Calculated properties

Q: What does HSE06 give for TlInP2Se6 in P-1, no. 2?
A: The calculated min. direct gap is 2.43 eV.

Q: What does PBE0 give for Li3BO3 (lithium orthoborate) in R3m, no. 160?
A: The calculated min. direct gap is 8.41 eV and the mass density is 2.16 g/cc.

Q: What does HSE06 give for ZnCr2F6 in P21/c?
A: The calculated min. direct gap is 3.36 eV.

Task: estimate the HSE06 result for FeSi4P4 in P1.
Answer: calculated min. direct gap 2.08 eV
In the lab, it shows a smallest direct gap of 1.29 eV (powder, diffuse reflectance).

Q: What does HSEsol give for KSbS2 in C2/c?
A: The calculated min. direct gap is 2.18 eV, the mass density is 3.27 g/cc and the E_hull (compound itself excluded from the hull) is -31 meV atom⁻¹.
Experiment gives KSbS2 (C2/c) a band gap of 1.67 eV (polycrystal, 300 K, database entry flagged as not calculated) and a density of 3.26 g/cm³ (monoclinic, X-ray density).

Task: estimate the HSE06 result for Li3La3P4 in R-3m, no. 166.
Answer: calculated min. direct gap 0.82 eV

Task: estimate the r2SCAN0 result for BeCl2 (beryllium chloride) in I213, no. 199.
Answer: calculated min. direct gap 9.25 eV and mass density 0.56 g/cc
In experiments on BeCl2 (α' (metastable, orthorhombic body-centred, SiS2 type), Ibam), the density is 1.899 g/cm³.

Task: estimate the HSE06 result for Ba3Dy4O9 in R32, no. 155 (remark: 4f levels left out).
Answer: calculated min. direct gap 4.72 eV

Task: estimate the r2SCANh result for MgS (magnesium sulfide) in P42/mnm, no. 136.
Answer: calculated min. direct gap 4.66 eV, mass density 1.98 g/cc and E_hull (compound itself excluded from the hull) 52 meV atom⁻¹
Experiment gives MgS (Fm-3m) a density of 2.68 g/cm³ (pycnometry).

Task: estimate the HSE06 result for Fe2SiS4 in Fd-3m.
Answer: calculated min. direct gap 1.96 eV
Experimentally, Fe2SiS4 (Pnma) has a band gap of 1.54 eV (direct).

Q: What does r2SCAN give for BeInAlTe4 in I-4, no. 82?
A: The calculated min. direct gap is 1.50 eV.

Q: What does HSE06 give for InTaF6 in Fm-3m?
A: The calculated min. direct gap is 5.26 eV, the mass density is 3.18 g/cc and the E_hull (compound itself excluded from the hull) is -83 meV atom⁻¹.